Computed values

compound, space group, system, theory, result, measured
orthorhombic Bi3Na2K, Pmmm, -, r²SCAN+rVV10, ρ 6.53 g cm⁻³; decomposition energy (negative if stable) 23 meV/atom; cohesive energy 2.20 eV per atom; DOS at the Fermi level 0.32 per eV per atom, -
monoclinic calcium pyrovanadate, C2/m, -, r2SCAN meta-GGA, ion-clamped dielectric constant 3.49; frequency of the lowest-lying optical mode 119 cm⁻¹; highest zone-centre vibrational frequency including the LO shift 992 cm⁻¹; dielectric factor 1/ε∞ − 1/ε0 in the Fröhlich coupling 0.175, -
tetragonal Lu4Se5, I4/m, -, r2SCAN meta-GGA, formation energy per atom -1.98 eV per atom, -
tetragonal Au4Ho, I4/m, -, r2SCAN meta-GGA, formation energy per atom -0.64 eV per atom, -
tetragonal tantalum monohydride, P4/nmm, -, "phonons alone in PBEsol, at 300 K", electron mean free path at 300 K 15.1 nm, -
hexagonal Pt3IrSr4, P6_3/mmc, -, r²SCAN+rVV10, average volume per atom 27.1 Å3/atom, -
tetragonal Pt2LuSi2, I4/mmm, -, "r²SCAN, from the optical spectrum", free-carrier plasma energy 5.18 eV, -
tellurite (tellurium(IV) oxide), -, -, HSE06 hybrid DFT, calculated E_gap 3.61 eV, optical gap = 3.7 eV (optical absorption)
orthorhombic Ag2BaGeSe4, I222, -, "r²SCAN+rVV10, averaged at 300 K", average hole effective mass 0.38 m0, -
rhombohedral Ge3As2Te6, R-3m, -, r²SCAN+rVV10, ρ 6.31 g cm⁻³; decomposition energy (negative if stable) 33 meV/atom; cohesive energy 3.04 eV per atom, "density = 6.29 g/cm³ (trigonal, X-ray density)"
orthorhombic BeLi2Se2, Ibam, -, HSE06 hybrid DFT, calculated lowest direct bandgap 3.88 eV, -
tetragonal MoY2O6, I4_1/acd, -, HSE06 hybrid DFT, average volume per atom 12.9 Å3/atom, MoY2O6 (C2/c): volume = 12.70 Å³/atom (diffraction)
triclinic Cd2B5O9At·H2O, P1, -, r2SCAN meta-GGA, average volume per atom 11.0 Å3/atom, -
cubic PtYAs, F-43m, -, r2SCAN meta-GGA, magnetization M 0.00 μ_B/atom, -
cubic GaAgCa2, Fm-3m, -, DFT (PBE), ρ 4.23 g cm⁻³; decomposition energy (negative if stable) 35 meV/atom; cohesive energy 2.61 eV per atom; DOS at the Fermi level 0.65 per eV per atom, -
TaIr2Zn, I4/mmm, -, r2SCAN meta-GGA, magnetization M 0.00 μ_B/atom, -
monoclinic RbAsSe2, C2/m, -, HSE06 hybrid DFT, average volume per atom 35.3 Å3/atom, RbAsSe2 (C2/c): volume = 32.94 Å³/atom (diffraction)
cubic Cu4TeS3, P-43m, -, "r²SCAN+rVV10, from the Fermi surface", mean free-carrier plasma frequency ωpl 3.73 eV, -
cubic barium zirconium oxide, Pm-3m, -, DFT (PBEsol), ion-clamped dielectric constant 4.93; lowest zone-centre optical mode frequency 88 cm⁻¹; highest zone-centre vibrational frequency including the LO shift 691 cm⁻¹; mean polar phonon frequency 101 cm⁻¹, electronic permittivity = 4
monoclinic Y6C3I7, Cm, -, r²SCAN+rVV10, formation energy per atom -1.24 eV per atom, -
HgCl2, Pnma, -, r2SCAN meta-GGA, ion-clamped dielectric constant 3.66, -
orthorhombic BeScB4, Cmmm, -, DFT-LDA, inverse absorption coefficient α⁻¹ at 30.4 nm from time-dependent density functional theory 11.6 nm; inverse absorption coefficient α⁻¹ at 58.4 nm from time-dependent density functional theory 11.0 nm; TDDFT reflectance at 30.4 nm 2.44 %; TDDFT reflectance at 58.4 nm 25.6 %, -
hexagonal gold monocyanide, P6mm, -, r²SCAN+D4, ρ 7.42 g cm⁻³; decomposition energy (negative if stable) 376 meV/atom, "density = 7.2 g/cm³ (hexagonal, 298 K)"
monoclinic CaGeS2, P2_1/m, start: r²SCAN, GW (G₀W₀@r²SCAN), calculated E_gap 1.96 eV, -
rhombohedral neodymium aluminum oxide, R-3c, -, r2SCAN meta-GGA, ρ 6.86 g cm⁻³; decomposition energy (negative if stable) -74 meV/atom, "density = 6.89 g/cm³ (perovskite, from unit-cell volume)"
orthorhombic LaSeCl, Pnma, -, r²SCAN+rVV10, hole effective mass in the heaviest direction 2.65 m0; splitting between the top two valence bands at the VBM 0.19 eV; closest approach in energy of the next band to the lowest conduction band in the vicinity of the CBM 0.68 eV; minimum VB1–VB2 splitting over states near the VBM 0.13 eV; larger of the average electron and hole effective masses 0.95 m0, -
scheelite-type silver(I) perrhenate, -, -, G₀W₀@r²SCAN (with r²SCAN's spin-orbit coupling added), "calculated min. direct gap (G0W0, incl. SOC) 3.89 eV; calculated difference between the direct and fundamental band gaps (G0W0+SOC) 0.15 eV", -
hexagonal BiAuNa2, P6_3/mmc, -, r²SCAN+rVV10, ρ 7.48 g cm⁻³; decomposition energy (negative if stable) 71 meV/atom; cohesive energy 2.50 eV per atom; DOS at the Fermi level 0.10 per eV per atom, -
tetragonal AuBaGe3, I4mm, -, r2SCAN meta-GGA, phonon-limited resistivity at 300 K along the most conductive direction (r2SCAN) 14.83 μΩ-cm; resistivity anisotropy ρ_max/ρ_min (r2SCAN) 5.02; Ziman resistivity ρe-ph at T = 77 K (r²SCAN) 3.66 μΩ-cm; phonon-limited (1/ρ)(dρ/dT) at T = 300 K from r2SCAN 0.35 % per K; Drude relaxation time at 300 K 10.0 fs; unscreened plasma frequency ωp from the r²SCAN functional 4.91 eV, -
trigonal Zr2Mg2Se2S3, P-3m1, -, r2SCAN meta-GGA, spectral width of the hyperbolic region 0.70 eV; chroma C* 13; lightness in CIE L*a*b* colour space 58; CIELAB a* -13; CIE 1976 colour parameter b* -2; lowest plasma energy ħω_p over all polarisations 1.02 eV, -
rhombohedral Au3AgSe2, R-3m, -, "HSE06, on the structure from r²SCAN+rVV10", high-frequency dielectric constant (HSE06) 9.22, -
TbHg, Pm-3m, -, r2SCAN meta-GGA, average volume per atom 25.5 Å3/atom, volume = 25.12 Å³/atom (diffraction)